Task: estimate the rigid-ion Morse (force field) result for SnGeO4 [Cmmm] (+1.5% uniaxial strain along [100]).
Answer: volume 10.7 Å³/atom

Task: estimate the DFT (PBEsol) result for a sheet of HfSSe (+2.4% biaxial strain in its plane) (remark: doubtful).
Answer: electron affinity 4.97 eV

Task: estimate the MACE-MPA-0 (machine-learned potential) result for Bi4SbO4Br [C2/m] (remark: without LO-TO splitting).
Answer: highest zone-center phonon frequency 434 cm-1

Task: estimate the HSE06 hybrid DFT result for GeSnSSe [R3m].
Answer: calculated band gap 0.31 eV

Task: estimate the r2SCAN meta-GGA result for Y2MgTe4 [P-6m2] (+1% biaxial strain in the (0001) plane).
Answer: mean electron effective mass 0.99 m_e

Task: estimate the PBE+D3(BJ) result for tetradymite-type Sb2SeTe2 [R-3m] (+2% biaxial strain in the (0001) plane, other dimensions held).
Answer: calculated band gap 0.00 eV
As measured, unstrained Sb2SeTe2 (R-3m) has a band gap of 0.34 eV (296 K, optical transmission).

Q: What does DFT (PBE) give for ReMo3S5Se3 [P3m1] (+1.6% biaxial strain in the (0001) plane)?
A: The largest spin moment on one atom is 0.377 μB.

Q: What does HSE06 hybrid DFT give for TaTiO4 [Cmmm]?
A: The calculated band gap is 0.00 eV.